InAl4BP6 (Cm)
functional: HSE06
cell volume per atom: 20 A^3/atom

TiMnRhGe (F-43m), (1 1 0) surface, film thickness 12.6 Å
functional: rev-vdW-DF2
calculated electronic band gap: 0.0 eV

ilmenite-type zinc tin trioxide (R-3), Ge_Zn defect, 1 of 8 replaced
functional: HSE06
calculated maximum gap around the Fermi energy: 1.877 eV
calculated electronic gap between occupied and empty levels: 1.789 eV
expt.: undoped ZnSnO3 (R-3): band gap 3.7 eV (powder, optical absorption)

ZrPdSi (Pnma), neutral Ag_i defect, 24-atom cell, chemical potentials of the pure elements
functional: PET-OMat-S+D3(BJ) (machine-learned potential)
formation energy E_f: 6.1 eV